Simulation summary

* Al4CoGe2Sc2(100) surface (I4/mmm, tetragonal), 6.0 Å thick layer: LDA density of states N(E) averaged over approximately EF ± 0.2 eV 0.578 states/eV per atom
* gamma-TiAl (P4/mmm), Hf substituting for Ti, 1 in 16: r2SCAN density of states N(E) averaged over approximately EF ± 0.4 eV 0.814 states/eV per atom
* Al10MoNi (R-3, rhombohedral), manganese-on-nickel substitution (MnNi), 1/4 substitution: MACE-MPA-0 (machine-learned potential) substitution energy E_sub -0.28 eV
* Ca2Au3Ag (Fmmm): vdW-DF theoretical E_gap 0.00 eV
* rock-salt gallium(III) nitride, chromium-on-gallium substitution (CrGa), 1/27 substitution: PBEsol substitution energy E_sub -0.50 eV
* InSe3 (P1), Bi substituting for Se (site 6 of 6), 2.78% Bi: rVV10 total spin moment per cell 1 μ_B, maximum site-projected spin moment 0.276 μ_B
* Cd2Hg2PbSe5 (P1, triclinic), neutral missing selenium atom (VSe) (next to 1 Cd, 1 Hg and 2 Pb), supercell size: 30 atoms: PBEsol average nearest-neighbor outward relaxation at the defect site -0.588 Å, largest displacement magnitude among host-lattice atoms 1.912 Å
* NaH2I (P21/m), sheet, 3 layers: LDA EA 2.03 eV
* MoV2 (Fd-3m, cubic), neutral vanadium-on-molybdenum antisite defect, supercell of 24 atoms, under molybdenum-rich conditions: r2SCAN formation energy E_f 0.00 eV
* La3Sn3Y2 (P6_3/mcm, hexagonal), neutral native yttrium interstitial (Y_{i}), supercell size: 32 atoms: rMS-RPBEl density of states N(E) averaged over approximately EF ± 0.4 eV 0.916 states/eV per atom
* ZnV2O6 (Amm2), neutral Zn-on-V antisite (7-fold site), 36-atom cell: optPBE-vdW (remark: doubtful) theoretical widest DOS gap near the Fermi level EF 1.027 eV; vs observed: undoped ZnV2O6 (C2/m): band gap 2.09 eV (powder, diffuse reflectance)
* V4SiSb2 (I4/mcm), (101) surface, 8.4 Å film: WC WF 4.32 eV
* Ag4GeSb3Te8 (R-3m, rhombohedral): OFR2 density of states N(E) averaged over approximately EF ± 0.4 eV 0.308 states/eV per atom
* Ba8Ca (I4/mmm, tetragonal): PET-MAD-S 1.6 (machine-learned potential) (remark: without LO-TO splitting) top zone-centre optical mode 105 cm^-1
* FeMnPt2 (Cmmm, orthorhombic): MACE-MPA-0 (machine-learned potential) mean atomic volume 14.4 Å^3/atom
* F5KRb4(100) surface (I4/m, tetragonal), 8.8 Å thick layer: HISS VBM depth below vacuum 7.73 eV
* Pb2S2SnTe(10-10) surface (P-3m1, trigonal), 7.4 Å thick layer: r2SCAN EA 3.75 eV
* AlNi4PPd (P4/mmm, tetragonal), platinum-on-palladium substitution (PtPd), 1/4 substitution: r2SCAN density of states N(E) averaged over approximately EF ± 0.4 eV 0.282 states/eV per atom
* BGa2N2P(100) surface (Imm2, orthorhombic), 4.8 Å thick layer: PBEsol theoretical E_gap 0.65 eV
* Ag3PTe4 (Pmn21): PBEsol+D3 (remark: doubtful: it includes the strain energy of another functional's geometry) formation energy per atom 0.28 eV atom⁻¹
* Ag2AuMg3, (101) slab, ~9 Å thick ({310} of the parent cubic lattice), outermost Ag replaced by Cd: r2SCAN WF 3.68 eV
* zinc-blende aluminum arsenide (F-43m, cubic), copper-on-aluminum substitution (CuAl), 1/16 substitution: r2SCAN substitution energy E_sub 2.82 eV
* Cd2STe (P3m1, trigonal): LDA theoretical E_LUMO − E_HOMO 0.000 eV
* Pd2Ni (I4/mmm), (100) surface, 5.4 Å film: HSE06 magnetization M 0.55 μB/atom